First-principles data

compound & space group & method & atomic volume [Å³/atom] & experimental value \\
\hline
Ga3Ti8N6 & P-6m2, no. 187 & r2SCAN & 11.6 & - \\
CsLaTaNbO7 & Pc, no. 7 & r2SCAN & 15.7 & - \\
ScHf9N12 & P2/m & r2SCAN & 12.5 & - \\
CsBiO2 & C2/c, no. 15 & r2SCAN+rVV10 & 23.5 & - \\
CuZnGeO4 & P21/c & HSE06 & 11.2 & - \\
LiMgTaO4 & P4122 & r2SCAN & 11.2 & - \\
MgZnSiO4 & R-3, no. 148 & r2SCAN & 12.4 & - \\
KTaW6S14 & P-6 & r2SCAN+rVV10 & 22.8 & - \\
In3SbO6 & R-3, no. 148 & r2SCAN & 15.3 & - \\
ScCoGe & P-62m, no. 189 & r2SCAN & 15.6 & - \\
SnGe2Si & I-42d, no. 122 & r2SCAN+rVV10 & 24.4 & - \\
NaNd2Co2Si2 & I4/mmm, no. 139 & PBEsol & 21.3 & - \\
Li2VF6 & P42/mnm, no. 136 & r2SCAN+rVV10 & 10.1 & - \\
Ru2PtGa3 & Cmmm, no. 65 & r2SCAN & 13.8 & - \\
orthorhombic KCN & Pmmn, no. 59 & r2SCAN+rVV10 & 21.9 & - \\
SrInVO5 & C2/c, no. 15 & r2SCAN & 14.3 & - \\
In6AsP5 & P3m1, no. 156 & r2SCAN+rVV10 & 25.9 & - \\
LaPdPt2 & R-3m, no. 166 & PBEsol & 18.8 & - \\
Te2O5 & P21 & HSE06 & 14.4 & volume 13.85 Å³/atom (diffraction) \\
CsLaTe2 & Cmcm & r2SCAN+rVV10 & 41.9 & - \\
YRhO3 & Cmcm, no. 63 & r2SCAN+rVV10 & 11.1 & - \\
Pt7IrO15F & P31 & B3LYP & 10.2 & - \\
Ta4AlSiB4 & P2/c, no. 13 & r2SCAN & 11.7 & - \\
LuSc2N & P63/mmc, no. 194 & r2SCAN & 18.9 & - \\
GdHfW3(N2)(N3)23 & P1 & r2SCAN+rVV10 & 15.2 & - \\
RbKSn2O3 & R-3m, no. 166 & HSE06 & 22.8 & - \\
Rb3Lu2Sc7Te12 & C2/m, no. 12 & PBEsol & 29.2 & - \\
Ti7C6 & R-3m & r2SCAN & 10.9 & - \\
TiGaGe & P4/nmm, no. 129 & r2SCAN & 16.8 & - \\
Ba7W5O21 & P-3m1 & r2SCAN+rVV10 & 13.9 & - \\
NdMg2Ni9 & R-3m, no. 166 & r2SCAN & 13.3 & - \\
CuMn14S14At & I-4, no. 82 & r2SCAN+U & 22.6 & - \\